First-principles data

In experiments on SnS (Fm-3m), the volume is 24.39 Å³/atom (diffraction). mBEEF gives rock-salt SnS (Fm-3m) an average volume per atom of 25 Å³ per atom. DFT-PBEsol predicts that Pd4Cu5 (I4/mmm) has an average volume per atom of 13 Å³ per atom. In experiments on unstrained Hg2SO4 (P2/c), the volume is 16.61 Å³/atom (diffraction). MACE-MPA-0+D3(BJ) (machine-learned potential) gives Hg2SO4 (P2/c) ((001) in-plane biaxial strain of +1.2%) an average volume per atom of 18 Å³ per atom. DFT-HSE06 gives ScMo2B6 (P6/mmm) an average volume per atom of 9 Å³ per atom. MACE-MPA-0+D3(BJ) (machine-learned potential) gives CaSiP2O8 (C2/c) an average volume per atom of 11 Å³ per atom. DFT-PBEsol predicts that Pb3SnS4 (C2/m) (C2/m-type order, 46% pairs of dissimilar atoms) has an average volume per atom of 25 Å³ per atom. DFT-r2SCAN gives In5P2Bi2Sb (C2) ((001) in-plane biaxial strain of -0.75%) an average volume per atom of 32 Å³ per atom. DFT-PBEsol gives Pt4NiAl2Co3 (Amm2) an average volume per atom of 13 Å³ per atom. DFT-HSE06 gives PrCoC2 (Cc) an average volume per atom of 13 Å³ per atom. When ThS (Fm-3m) is measured, the volume is 22.80 Å³/atom (diffraction). r2SCAN+rVV10 predicts that NaCl-type ThS has an average volume per atom of 23 Å³ per atom. r2SCAN+D3(BJ) gives AsFCl2 (Cm) (remark: doubtful: it relaxed to a cell whose proportions differ from the given one's by over 8%) an average volume per atom of 26 Å³ per atom. DFT (LDA) predicts that 1T-HfSe2 (P-3m1) has an average volume per atom of 23 Å³ per atom. r2SCAN+rVV10 gives CaIrPb2 (Cmcm) an average volume per atom of 24 Å³ per atom. DFT-r2SCAN gives Ag2Cu3CoSn2 (Pm) (at 8 GPa) an average volume per atom of 14 Å³ per atom. PET-OMat-S (machine-learned potential) gives Ti4ZrFe5 (P4/mmm) (at a pressure of 6 GPa) an average volume per atom of 13 Å³ per atom. HSE12s predicts that Fe8Si (I4/mmm) (spin-unpolarized) has an average volume per atom of 10 Å³ per atom. rev-vdW-DF2 predicts that W4SeTe7 (Pm) (ε_[100] = +2.4%, uniaxial) has an average volume per atom of 25 Å³ per atom. Measurements on TaN (P6/mmm) at ambient pressure find a volume of 11.31 Å³/atom (diffraction). PET-OMat-S (machine-learned potential) gives delta-TaN (at a pressure of 2.5 GPa) an average volume per atom of 11 Å³ per atom. rev-vdW-DF2 gives B2Cl3I3 (P-6) (at a pressure of 1 GPa) an average volume per atom of 31 Å³ per atom. DFT-r2SCAN predicts that NbW2Al (I4/mmm) has an average volume per atom of 16 Å³ per atom. In the lab, C17H13F3O5S (P-1) at ambient pressure shows a volume of 10.85 Å³/atom (273 K, diffraction). HSE06+D3(BJ) gives C17H13F3O5S (P-1) (at 0.5 GPa) (remark: doubtful: the cell isn't fully relaxed) an average volume per atom of 10 Å³ per atom. DFT-HSE06 predicts that Sr4Ir4Ga2SiGe (I4mm) has an average volume per atom of 23 Å³ per atom. DFT-r2SCAN predicts that CoFeBi2O8 (Cmmm) has an average volume per atom of 12 Å³ per atom. HSEsol predicts that ZrTaHf6 (Amm2) has an average volume per atom of 22 Å³ per atom. PET-OMAD-S (machine-learned potential) gives BaSrHgPb (F-43m) an average volume per atom of 34 Å³ per atom. DFT-PBEsol gives La2ZnIrO6 (P21/c) (at a pressure of 7.5 GPa) an average volume per atom of 12 Å³ per atom. PET-MAD-S 1.6+D3(BJ) (machine-learned potential) gives In4Ga2Te3Se3 (P3m1) ((0001) in-plane biaxial strain of +1.2%) an average volume per atom of 31 Å³ per atom. PET-OMat-S (machine-learned potential) gives Nb3W4Mo (P4/mmm) an average volume per atom of 17 Å³ per atom. DFT-r2SCAN predicts that In3GaTe2S2 (F222) (at a pressure of 4.5 GPa) (remark: doubtful: the k-mesh, or the interpolation on it, may be too coarse) has an average volume per atom of 25 Å³ per atom. DFT-PBEsol gives Nb3CrN4 (R-3m) an average volume per atom of 10 Å³ per atom. PET-MAD-S 1.6 (machine-learned potential) gives K2AcBiTe4 (P2/m) an average volume per atom of 39 Å³ per atom. DFT-PBEsol predicts that Si5Ge4Sn (Imm2) (at a pressure of 6 GPa) has an average volume per atom of 21 Å³ per atom.